* SiAsSe [C2/m]: diffusion Monte Carlo on cohesion (with LDA's fixed nodes) cohesive energy by diffusion Monte Carlo 3.63 eV per atom
* strontium pyrotantalate [Cmcm]: r2SCAN energy of formation -3.33 eV/atom
* gibbsite Al(OH)3 [P21/c]: r²SCAN+rVV10 energy of formation -1.92 eV/atom; vs expt.: formation enthalpy = -1293 kJ/mol, or -1.915 eV/atom (298.15 K, HF solution calorimetry)
* Ta₂MnFe₃ [P6₃/mmc], (101̄1)-oriented surface: r2SCAN surface energy 2.92 J/m2
* InGeTe3 [R-3], light: 638, lifetime: 1, gap: HSE06, bands: semilocal: AMSET (on r²SCAN's bands) mobility of electrons in the cell 148.0 cm²/(V s), mobility of holes in the cell 168.9 cm²/(V s)
* ZrInSn [I41/amd], (114) surface: r2SCAN surface energy 0.70 J/m2
* scheelite-type yttrium vanadate: HSE06 calculated least direct gap 4.40 eV; vs expt.: YVO4 (I41/amd): band gap = 3.7 eV (host lattice of activated phosphor)
* YNi5Ga7 [Imm2], (101) surface, no spin: r2SCAN surface energy 1.39 J/m2
* ScMnSi [P6̄2m]: r2SCAN largest atomic moment 3.38 μB, magnetisation 0.00 T, size of the spin polarisation at Fermi level 0.00 %, lead of parallel spins over the best other order -71 meV per magnetic atom
* cesium metazirconate [Cmcm]: HSE06 calculated least direct gap 5.42 eV, density 5.13 g/cm³, energy above competing phases -57 meV/atom; vs expt.: density = 5.2 g/cm³ (orthorhombic, theoretical (X-ray) density)
* NbCoSn [F4̄3m]: r2SCAN volume 17.4 Å³/atom; vs expt.: volume = 17.57 Å³/atom (diffraction)
* MnP4O11 [P-1]: r²SCAN+U energy of formation -2.35 eV/atom
* ScWN₃ [R3c]: r2SCAN net moment 0.00 μB/atom
* RuIr₃O₈ [Immm]: r2SCAN net moment 0.04 μB/atom
* MgRhSb [F4̄3m], (110)-oriented surface: PBEsol surface energy 1.08 J/m2
* Cu2HgGeSeS3 [Cm]: r2SCAN net moment 0.00 μB/atom
* nepheline (KNa₃Al₄Si₄O₁₆): HSE06 calculated least direct gap 6.58 eV
* YMnAl [Imma]: r2SCAN shear modulus 51 GPa, Young's modulus 124 GPa
* ScPtBi [F4̄3m]: the RPA on a second structure type (on r²SCAN's orbitals) relative energy of the PbFCl-type form by the RPA 230 meV per atom
* ZrFeAl [Amm2]: r2SCAN energy of formation -0.40 eV/atom
* YMg3Pd [P21/m]: r2SCAN bulk modulus 54 GPa
* Be2Sn2As3P [C2]: r2SCAN energy of formation -0.26 eV/atom
* AgFe2GaTe4 [I-42m]: r²SCAN+rVV10 shear modulus 15 GPa, Young's modulus 42 GPa
* Cs₂Ba₂O₃ [R3̄m]: HSE06 calculated band gap 1.95 eV